Calculated properties

Q: What does r2SCAN give for a dilute Ba solute in Heusler Co2MnSi in Fm-3m (remark: it replaces Mn)?
A: The solution energy at the solubility limit is 6.89 eV and the volume change is 19.8 Å³ per solute atom.

Task: estimate the HSE06 result for the rubidium nickel tribromide(101̄0) surface in P6₃/mmc, no. 194 (top layer RbBr, then 2 Br, from the bulk band edges).
Answer: ionization potential (IP) 6.33 eV

Task: estimate the r²SCAN with HSE06 band edges result for W on Nb's site in Ba2InNbO6 in Fm-3m (remark: further charges may be stable).
Answer: number of unpaired electrons in the +1 charge state 0.00, number of unpaired electrons in the 0 charge state 1 and number of unpaired electrons in the -1 charge state 2

Task: estimate the r²SCAN+rVV10 with HSE06 band edges result for the point defect F(Se) in Cd₃HgSe₄ in Pmn2₁, no. 31 (site 4b at 0.25 0.67 0.63, in the growth that favours it most).
Answer: energy of formation for net charge +1 with the electron chemical potential at the VBM 0.17 eV, energy of formation for net charge 0 with the electron chemical potential at the VBM 1.30 eV and energy of formation for net charge -1 with the electron chemical potential at the VBM 2.44 eV

Q: What does r²SCAN with HSE06 band edges give for Sr vacancy in Sr4RhTaO8 in Cmmm (site 4j at 0 0.15 0.5) (remark: further charges may be stable)?
A: The zero-phonon transition energy for electron capture by the q = -1 defect is 2.60 eV, the E_rel (e⁻ capture at q = -1) is 0.69 eV, the ⟨ħω⟩ (e⁻ capture, initial q = -1) is 72 meV, the lower bound on the Huang–Rhys factor S for electron capture in charge state -1 is 9.6, the classical nonradiative multiphonon (NMP) barrier for electron capture in charge state -1 is 1.32 eV and the PL peak position for radiative electron capture by the -1 charge state is 1.91 eV.

Task: estimate the r²SCAN with HSE06 band edges result for Nd on Cu's site in Cu2GeSe3 in Cc (site 4a at 0 0.08 0, in the growth that favours it most) (remark: further charges may be stable).
Answer: energy of formation for net charge +2 with the electron chemical potential at the VBM 2.04 eV

Q: What does r2SCAN give for the (10-10) surface of NaNbS2 in P63/mmc (ending in S over NaNb, from the bulk band edges)?
A: The E_vac − E_CBM is 3.58 eV.

Task: estimate the HSE06 result for the CdNa₂Cl₄(010) surface in Pbam, no. 55 (top layer Na, then Cl, from the bulk band edges).
Answer: ionization potential (IP) 8.12 eV

Q: What does CCSD(T) embedded in RPA+ give for fluorine vacancy diffusion in orthorhombic yttrium trifluoride (q = +1) (remark: not checked against measurements)?
A: The single-hop diffusion barrier at the shortest hop distance of 2.51 Å is 0.12 eV.

Q: What does PBE0 give for the O(N)–N(O) center in sinoite (disilicon dinitride oxide)?
A: The (+/0) defect level above the top of the valence band is 1.51 eV and the (0/2−) defect level above the top of the valence band is 5.42 eV.

Task: estimate the r²SCAN+rVV10 result for zirconium pentatelluride in Cmcm, no. 63.
Answer: calculated electronic band gap Eg with SOC included 0.00 eV
Experiment gives it a band gap of 0.01 eV (orthorhombic Cmcm, single crystal, 2 K, magneto-optical transmission).

Task: estimate the r²SCAN+rVV10 with HSE06 band edges result for the point defect O(As) in Ca₈SrAs₆ in R3̄, no. 148.
Answer: number of unpaired electrons in the +1 charge state 0.00, number of unpaired electrons in the 0 charge state 1 and number of unpaired electrons in the -1 charge state 0.00